Simulation summary

DFT (PBEsol) predicts that AgBiSeS (P2/m) has a mixing energy relative to AgBiSe₂ and AgBiS₂ in the R3̄m structure of 10.27 meV atom⁻¹.
DFT (PBE) predicts that the (100) facet of LiC (Immm, orthorhombic) (9.1 Å film) has an E_surf of 0.48 J/m2.
PW91 gives the (100) facet of Cu₂NiSn (Pmmn, orthorhombic) (6.4 Å film) a work function Φ of 4.45 eV.
DFT (PBEsol) gives the (001) facet of C54-TiSi₂ (10.6 Å film) a work function Φ of 3.75 eV. Experiment gives TiSi2 (Fddd) a work function of 3.95 eV.
HSE06@PBE gives the (110) facet of BiTaO₄ (I4₁/amd, tetragonal) (10.5 Å film) a computed minimum vertical band gap of 4.577 eV. Measurements on bulk BiTaO4 (P-1) find a band gap of 3.06 eV (powder, UV-vis diffuse reflectance).
DFT (PBEsol) gives the (100) facet of Cd₃STe₂ (I4̄m2, tetragonal) (6.8 Å film) (remark: doubtful: it includes the strain energy of another functional's geometry) an E_surf of 0.31 J/m2.
PBE+D3 gives Te substituting for I (Te_I) in Ba₂OI₂ (Ibam, orthorhombic) (25% Te) a net spin magnetisation per cell of 1 Bohr magnetons and a largest on-site spin moment of 0.296 Bohr magnetons.
DFT (PBEsol) predicts that Hg substituting for Y (Hg_Y) in Y₂O₃ (R3̄c, rhombohedral) (1 in 12) has a net spin magnetisation per cell of 1 Bohr magnetons and a largest on-site spin moment of 0.132 Bohr magnetons.
DFT (PBEsol) gives the (010) surface of Au3Ag (C2/m) (8.6 Å film) a mean NN distance of 2.795 Å, a slab thickness d between the centres of the outermost atoms of 7.104 Å and a shortest nearest-neighbor distance of 2.771 Å.
MACE-MPA-0 (machine-learned potential) predicts that AgAuCd₂Sb₂ (R3m, rhombohedral) has an average volume per atom of 24.7 Å3/atom.
BLYP gives the (112̄0) facet of BaAl₂P₂ (P6₃/mmc, hexagonal) (7.9 Å film) an ionization potential (IP) of 2.50 eV.
DFT (PBE) predicts that the (101) facet of CuAl2-type CrSb₂ (4.3 Å film) has a work function Φ of 3.99 eV.